Zr4Se3S (Pm-3m) | r2SCAN meta-GGA (remark: without LO-TO splitting) | top zone-centre optical mode: 231 cm-1
cubic Co4NbTa (F-43m, cubic) | PET-OMat-S (machine-learned potential) (remark: without LO-TO splitting) | top zone-centre optical mode: 356 cm-1
rhombohedral AuBiH2F2 (R3m, rhombohedral) | PBE+D3 (remark: without LO-TO splitting) | top zone-centre optical mode: 1035 cm-1
antifluorite Li2Te, ε_[001] = -4.5%, uniaxial | GGA-PBEsol (remark: without LO-TO splitting) | top zone-centre optical mode: 339 cm-1
tetragonal SiGe5 (I-4m2, tetragonal), pressure: 4.5 GPa | GGA-PBEsol (remark: without LO-TO splitting) | top zone-centre optical mode: 415 cm-1
rhombohedral SnSiC2 (R3m, rhombohedral), (0001) biaxial strain, ε∥ = +2.4%, ε⊥ = 0 | GGA-PBEsol (remark: without LO-TO splitting) | top zone-centre optical mode: 777 cm-1
orthorhombic Al4Co2RhRu (Pmm2, orthorhombic) | PET-OMat-S (machine-learned potential) (remark: without LO-TO splitting) | top zone-centre optical mode: 379 cm-1
monoclinic HfSi5C6 (Pm, monoclinic) | GFN1-xTB (tight binding) (remark: without LO-TO splitting) | top zone-centre optical mode: 819 cm-1
rhombohedral Sb2Te3 (R-3m, rhombohedral), pressure: 6 GPa | PBE+D3 (remark: without LO-TO splitting) | top zone-centre optical mode: 179 cm-1; vs experiment: Sb2Te3 (rhombohedral layered tetradymite type, R-3m) at ambient pressure: highest zone-centre phonon 165.3 cm⁻¹ (single crystal, 300 K, Raman spectroscopy)
LiPN2 (I-42d), -1.5% biaxial strain in the (001) plane, other dimensions held | GGA-PBE (remark: without LO-TO splitting) | top zone-centre optical mode: 1032 cm-1
InGaS3 (R3c), +3% biaxial strain in the (0001) plane, other dimensions held | GGA-PBEsol (remark: without LO-TO splitting) | top zone-centre optical mode: 314 cm-1
SiO2 (Ama2), +2% biaxial strain in the (100) plane, other dimensions held | GGA-PBEsol (remark: without LO-TO splitting) | top zone-centre optical mode: 1195 cm-1; vs experiment: unstrained SiO2 (rutile (stishovite), P42/mnm): highest zone-centre phonon 967 cm⁻¹ (Raman scattering)
monoclinic RuOsAs4 (P2/m, monoclinic), ε_[001] = -0.75%, uniaxial | PET-MAD-S 1.6 (machine-learned potential) (remark: without LO-TO splitting) | top zone-centre optical mode: 315 cm-1
rock-salt CsCl (Fm-3m) | GGA-PBEsol (remark: without LO-TO splitting) | top zone-centre optical mode: 98 cm-1; vs experiment: CsCl (Pm-3m): highest zone-centre phonon 101 cm⁻¹ (film, far-infrared transmission)
cubic Hf2SrBaO6 (Fm-3m, cubic) | SevenNet-l3i5 (machine-learned potential) (remark: without LO-TO splitting) | top zone-centre optical mode: 812 cm-1
β-SiC, biaxial ε∥ = +3%, (001) plane | PET-OMat-S (machine-learned potential) (remark: without LO-TO splitting) | top zone-centre optical mode: 742 cm-1; vs experiment: unstrained SiC (3C (zinc blende), F-43m): highest zone-centre phonon 797.5 cm⁻¹ (292 K, FTIR reflectance)